Calculated properties

Hf2AuCuSi4 (space group P-4m2); PET-MAD-S 1.6 (machine-learned potential); single-crystal elastic constant C44 91.02 GPa
WC-type NbN; DFT-PBEsol; volume 11 Å3/atom; vs observed: volume = 10.44 Å³/atom (diffraction)
SnSi2C3 (space group P3m1); PW91; single-crystal elastic constant C13 53.71 GPa; single-crystal elastic constant C33 413.1 GPa; single-crystal elastic constant C44 113.8 GPa
cubic CsO4Cl, +3.6% (111) biaxial strain; revPBE; strain-induced change in total energy 2.408 meV/atom; half-trace of the in-plane stress tensor (compression negative) 0.441 GPa
SnSi2CGe2 (space group P3m1), at 5 GPa; rSCAN; density of states N(E) averaged over approximately EF ± 0.4 eV 0.104 states/eV per atom
PdNiSi2 (space group P21/m), -1% biaxial strain in the (001) plane; DFT-PBEsol; volume 13 Å3/atom
CaGe2 (space group No. 186); DFT (LDA); B0 58 GPa
Sn2Zn2P3As (space group No. 5), under biaxial strain of +2% in the (010) plane, other dimensions fixed; DFT-PBEsol; me* 0.03 m_0
In3P2As (space group No. 20); MS2 (remark: doubtful: it includes the strain energy of another functional's geometry); energy relative to the C222 ordering -1.147 meV/atom
WReS4, sheet, +0.5% biaxial strain in its plane; DFT-PBEsol; work function φ 4.4 eV
Ni3Pt3Fe2 (space group No. 25); DFT-PBE; volume 13 Å3/atom
AlB3N3As (space group No. 25); MS2 (remark: doubtful); me* 0.59 m_0
Ni3Rb2Ge5O14 (space group No. 2); DFT (r2SCAN); theoretical Eg sampled on the k-grid (possibly larger than the full-zone gap, set to 0 when less than 0.1 eV) 1.47 eV
Ga2In2Se3Te (space group No. 156), strained +2.25% in shear between [1-100] and [0001]; r2SCAN+D3(BJ); strain-induced change in total energy 0.405 meV/atom; shearing stress (τ) 0.195 GPa
Ni2Pd2GeSi3 (space group No. 6), +2% (001) biaxial strain; DFT-PBEsol; cell length a 5.512 Å; b 3.496 Å; unit-cell parameter c 5.747 Å; density 7.304 g cm⁻³; average nearest-neighbor distance 2.358 Å; minimum distance from Ni to its nearest neighbors 2.359 Å
HgPSeS2, 2D form, lattice fixed to that of HgSbSeS2; LAK; CBM depth below vacuum 4.2 eV